Simulation summary

Within DFT-PBE, a free-standing 2D crystal of ZnSn$_3$O$_4$ (remark: doubtful) is found to have an EA of 2.72 eV.

PdFe [Pm-3m] was studied in DFT-r2SCAN (remark: not the ground state; without LO-TO splitting), where its highest phonon wavenumber at q = 0 (without LO–TO splitting) equals 180 cm^-1.

ordered In$_{0.25}$Ga$_{0.75}$As [Cc, #9] was studied in SevenNet-0+D3(BJ) (machine-learned potential), where its ΔH$_f$ equals -0.26 eV per atom.

Experiment gives unstrained PbTeO3 (C2/c) a volume of 17.79 Å³/atom (diffraction). PbTeO$_3$ [P2$_1$/m, #11] (uniaxial [010] strain of +1%) was studied in DFT-r2SCAN, where its volume per atom equals 17.7 Å^3/atom.

Within DFT-PBEsol, ordered Sb$_2$Se$_{0.5}$S$_{2.5}$ [P2$_1$/m, #11] is found to have a ⟨d$_{NN}$⟩ (Sb site, 7-fold coordination) of 2.909 Å.

Within PBE+D3(BJ), MgCdSn$_2$O$_4$ [Amm2, #38] (remark: doubtful: the gap is so narrow that the bands may be crossed or inverted) is found to have a computed energy band gap of 0.08 eV.

Within DFT-PBE, Cs$_2$InBiBrCl$_5$ [I4mm, #107] (uniaxial [001] strain of -0.75%) is found to have a ⟨ε$_⊥$⟩ of 0.081 %.

Within r²SCAN+D3(BJ)-ATM, Ca$_3$Ag$_3$AsP$_2$ [P3, #143] is found to have a ΔH$_f$ of -0.91 eV per atom.

Within DFT-PBEsol, ordered In$_{1.5}$Al$_{0.5}$O$_3$ [Cm, #8] (remark: doubtful) is found to have a lattice parameter β (conventional cell) of 97.78 degrees and a first-shell ⟨d⟩ at the In site of 2.146 Å.

Ca$_2$TiSnO$_6$ [Amm2, #38] was studied in HSEsol, where its computed minimum direct energy gap equals 5.246 eV.

Within DFT-PBEsol, LiAlPtSn [F$\bar{4}$3m, #216] is found to have an incompressibility of 109 GPa.

YIn$_2$N$_3$ [P$\bar{3}$m1, #164] was studied in DFT-PBE, where its c$_{33}$ equals 292.4 GPa, its c$_{44}$ equals 70.92 GPa, its isotropic Poisson ratio (VRH) equals 0.271, its polycrystalline longitudinal sound velocity equals 6.049 km/s, its polycrystalline shear wave velocity equals 3.391 km/s and its Debye temperature from elastic constants equals 470.7 K.